With DFT-PBEsol, we obtain for NbMoAuAl5 [Pmm2] a volume of 15.4 Å³ per atom.
Calculations on tetragonal Co5PtCu [I4mm] with AM05 yield a density of states within about 0.2 eV of the Fermi level of 1.033 states/eV per atom, a spin polarisation near the Fermi level of -67.90 % and a largest spin moment on one atom of 1.654 μB.
Calculations on rhombohedral CdBi2S4 [R-3m] (under uniaxial strain of +0.75% in the [1-100] direction) with PBEsol+D3(BJ) yield a computed smallest direct gap of 0.500 eV.
Calculations on tetragonal NiZrGeAs [P4/nmm] with PET-OMat-S (machine-learned potential) yield a volume of 16.3 Å³ per atom.
Calculations on tetragonal Ti4RuFe3 [I4/mmm] with DFT-r2SCAN (remark: doubtful: the average over energy may be far from the value at the Fermi level itself, and can even change the other way) yield a density of states within about 0.4 eV of the Fermi level of 0.304 states/eV per atom.
Calculations on monoclinic C7H8P4Te [P2_1] with DFT (LDA) yield a computed smallest direct gap of 0.652 eV.
Calculations on rhombohedral Ag3AsS3Te [R3m] with DFT-PBEsol yield an energy of formation of 0.12 eV per atom.
With DFT-r2SCAN, we obtain for rhombohedral MnAgF6 [R-3] (cell parameters taken from ReAgF6) a net moment of 0.38 μB per atom.
With DFT-PBEsol, we obtain for cubic ZrTiCo2 [Fm-3m] a volume of 14.1 Å³ per atom.
Calculations on tetragonal Sc5FeAg4 [P4/mmm] with MS-B86bl yield a density of states within about 0.2 eV of the Fermi level of 0.692 states/eV per atom.
With DFT-PBEsol, we obtain for monoclinic Y2NiZn [P2_1/m] (under uniaxial strain of -1.6% in the [001] direction) a density of states within about 0.2 eV of the Fermi level of 0.814 states/eV per atom, an energy relative to the unstrained cell of 0.533 meV/atom and a uniaxial stress, positive in tension of -0.473 GPa.
Calculations on orthorhombic Sr2Ta2O7 [Cmc2_1] ((001) plane strained biaxially by +3%) with TASK yield a computed smallest direct gap of 3.817 eV. Experimentally, unstrained Sr2Ta2O7 (Cmcm) has a band gap of 4.55 eV (powder).
With DFT-r2SCAN, we obtain for hexagonal Ti2Sb [P6_3/mmc] a computed band gap of 0.00 eV.
Calculations on rhombohedral TiAlCu3 [R3m] (ordering with R3m symmetry, 57% of pairs unlike) with PBEsol+DMFT yield a computed band gap of 0.00 eV.
With DFT-r2SCAN, we obtain for NbRh [P4/mmm] a computed band gap of 0.00 eV. Measurements on it find a band gap of 0 eV (L1_0, a metal, no gap).
Calculations on hexagonal Fe2Mo [P6_3/mmc] with vdW-DF2 (remark: doubtful) yield a net moment of 0.42 μB per atom.
With SCAN+rVV10, we obtain for trigonal ZrMo2O8 [P-3m1] (at 6 GPa) a volume of 12.4 Å³ per atom. Experimentally, ZrMo2O8 (C2/c) at ambient pressure has a volume of 13.00 Å³/atom (diffraction).
With optPBE-vdW, we obtain for CaLa2MnO6 [R-3] a net moment of 0.30 μB per atom.
Calculations on rhombohedral Zn7Se6Te [R3m] with MACE-MPA-0 (machine-learned potential) yield an elastic constant C44 of 20.91 GPa, a Poisson's ratio (Hill average) of 0.304, a longitudinal speed of sound in a polycrystal of 4.103 km/s, a transverse speed of sound in a polycrystal of 2.175 km/s and an elastic Debye temperature of 249.0 K.
With rSCAN, we obtain for monoclinic Ge7Si [Cm] a volume of 22.6 Å³ per atom.
With SevenNet-l3i5 (machine-learned potential), we obtain for trigonal Ti5Co7 [P-3m1] a volume of 12.7 Å³ per atom.
With DFT-HSE06, we obtain for CaIn2Te4 [I422] (-4.5% biaxial strain in the (001) plane) a computed band gap of 1.17 eV.
Calculations on tetragonal CrRh5 [P4/mmm] (under uniaxial strain of +2.4% in the [100] direction) with MS-B86bl yield a density of states within about 0.2 eV of the Fermi level of 1.085 states/eV per atom, an energy relative to the unstrained cell of 10.33 meV/atom and a uniaxial stress, positive in tension of 10.35 GPa.
Calculations on Ba2SrHf3O9 [Cmmm] with SCAN (remark: doubtful: it includes the strain energy of another functional's geometry) yield an energy of formation of -3.76 eV per atom.